First-principles data

With PBEsol, we obtain for CuAu-ordered Ga2AsP ((001) biaxial strain, ε = -3%) an effective mass of electrons of 0.32 m0.

With PBE, we obtain for hexagonal HoB2 (holmium boride) (space group P6/mmm) ((0001) biaxial strain, ε = -1%) a total magnetic moment per atom of 1.25 μB per atom. In the lab, unstrained HoB2 (P6/mmm) shows a saturation moment per atom of 3.003 μB (single crystal, 2 K, SQUID magnetization at 5 T along the easy axis).

Calculations on trigonal Al2NP (space group P3m1) with PBE+D3(BJ) yield a volume per atom of 14.9 Å^3/atom.

With PBE, we obtain for orthorhombic La2GaAl2As (lanthanum gallium aluminum arsenide) (space group Imm2) ((001) biaxial strain, ε = +2.4%) a N(E) within ~0.2 eV of E_F of 0.255 states/eV per atom, an energy relative to the unstrained structure of 9.289 meV per atom and an average of the two in-plane principal stresses (tension taken as positive) of 2.450 GPa.

Calculations on monoclinic AlScTa2O8 (aluminum scandium tantalum oxide) (space group P2) (P = 12 GPa) with PBEsol yield a volume per atom of 10.2 Å^3/atom.

With PBE, we obtain for a 2D sheet of InGaSb2Te6 (remark: doubtful: the gap is so narrow that the bands may be crossed or inverted) a calculated E_gap of 0.08 eV.

Calculations on trigonal Pb3Ge2Si (space group P3m1) (P = 0.5 GPa) with PBE+D3(BJ) yield a N(E) within ~0.2 eV of E_F of 0.147 states/eV per atom.

Calculations on In3Ga2AlN6 (space group P3m1) with PBEsol yield a unit-cell parameter a of 3.339 Å, a unit cell dimension c of 16.40 Å, a theoretical density of 6.238 g cm⁻³ and a mean distance to the closest neighbouring atom of 2.003 Å.

Calculations on δ-WN (space group P-6m2) (-1% biaxial strain in the (11-20) plane) with SCAN yield a volume per atom of 9.9 Å^3/atom. As measured, unstrained WN (P-6m2) has a volume of 10.23 Å³/atom (diffraction).

With PBE, we obtain for B20 NiSi (space group P213) (remark: doubtful: it includes the strain energy of another functional's geometry) an enthalpy of formation of -0.38 eV atom⁻¹. In experiments on NiSi (Pnma), the formation enthalpy is -20.6 kcal/mol (298 K).

Calculations on WTe3O12 (space group Pm) (on the lattice of WMo3O12) with rVV10 yield a calculated E_gap of 0.00 eV.

Calculations on cubic intermetallic NiW3 (space group Fm-3m) with MACE-MPA-0 (machine-learned potential) (remark: without LO-TO splitting) yield a maximum zone-center phonon frequency (no LO-TO splitting) of 148 1/cm.

With PBE, we obtain for rhombohedral ScAlO3 (scandium aluminum oxide) (space group R3c) a volume per atom of 10.0 Å^3/atom. In the lab, ScAlO3 (Pnma) shows a volume of 9.30 Å³/atom (diffraction).

With LDA, we obtain for orthorhombic LiCrTiO4 (lithium chromium titanium oxide) (space group Imma) a largest atomic spin magnetic moment of 2.412 Bohr magnetons.

Calculations on HfSe2 (space group P21/c) with PBE0@PBE yield a calculated E_gap of 2.03 eV. Measurements on HfSe2 (P-3m1) find a band gap of 1.1 eV.

Calculations on alpha-MoHg2O4 ([001] axis strained by +2.4%, remaining dimensions unchanged) with rev-vdW-DF2 yield a hole effective mass m_h* harmonically averaged over directions of 0.574 m0, an energy relative to the unstrained structure of 2.479 meV per atom and an axial stress under uniaxial loading (tensile positive) of 2.328 GPa.

Calculations on MnZn4S5 (space group P3m1) with PBEsol yield a total magnetic moment per atom of 0.50 μB per atom.

Calculations on YTaO2S2 (space group R-3m) with r2SCAN (remark: doubtful) yield a N(E) within ~0.2 eV of E_F of 0.039 states/eV per atom.

Calculations on ScInAl2O6 (space group P-3m1) with LDA yield a calculated minimum direct energy gap of 3.096 eV.

Calculations on NbSi3C4 (space group P3m1) with PET-MAD-S 1.6 (machine-learned potential) yield a bulk modulus K of 207 GPa.

With PBE+D3(BJ), we obtain for trigonal SnTeSeO8 (space group P3m1) an effective mass of electrons of 0.35 m0.

Calculations on TiWO5 (space group I4mm) (at 5 GPa) with PBE yield a volume per atom of 17.1 Å^3/atom.

With PET-MAD-S 1.6 (machine-learned potential), we obtain for orthorhombic HfTiCu2Ge2 (hafnium titanium copper germanide) (space group Cmmm) an isotropic shear modulus μ (Hill approximation) of 70.46 GPa, a modulus of elasticity (Hill average) of 179.9 GPa, a highest phonon frequency at q = 0 for the cell used in the calculation of 266.4 1/cm and a total energy with respect to the I4mm-ordered phase of 0.659 meV per atom.

With PET-OMat-S+D3(BJ) (machine-learned potential), we obtain for trigonal SnSSe (space group P3m1) (in the GeSSe lattice) a bulk modulus K of 60 GPa.

Calculations on SrMn2P2 (space group P-3m1) with PBEsol yield a total magnetic moment per atom of 0.71 μB per atom.

Calculations on Ca2BVO6 (space group R3) with PBEsol yield a volume per atom of 11.4 Å^3/atom.

With mBJ, we obtain for cubic B3AlN4 (space group P-43m) a calculated E_gap of 5.03 eV.

Calculations on tetragonal Ba2ZrSnO6 (barium zirconium tin oxide) (space group P4/mmm) (in the Sr2ZrSnO6 lattice) with SevenNet-l3i5 (machine-learned potential) yield an isotropic shear modulus μ (Hill approximation) of 99.79 GPa, a modulus of elasticity (Hill average) of 252.4 GPa, a single-crystal elastic constant C11 of 312.4 GPa, a single-crystal elastic constant C12 of 133.1 GPa, a single-crystal elastic constant C13 of 98.21 GPa and a single-crystal elastic constant C33 of 326.4 GPa.

With r2SCAN, we obtain for rhombohedral Ga4InAs2Sb3 (space group R3m) (remark: doubtful) a N(E) within ~0.2 eV of E_F of 0.017 states/eV per atom.

With GFN1-xTB (tight binding), we obtain for rhombohedral Al2PAs (space group R3m) ((0001) biaxial strain, ε = +3%) an energy relative to the unstrained structure of 16.24 meV per atom and an average of the two in-plane principal stresses (tension taken as positive) of 3.842 GPa.

With PBE, we obtain for hexagonal B3V3N8 (space group P-6) (remark: doubtful: it includes the strain energy of another functional's geometry) an enthalpy of formation of -0.50 eV atom⁻¹.

Calculations on hexagonal-diamond Ge (space group P63/mmc) with B3LYP (remark: doubtful: the step to a band edge, which was taken from another method's bands, may not hold here) yield a calculated E_gap of 0.00 eV.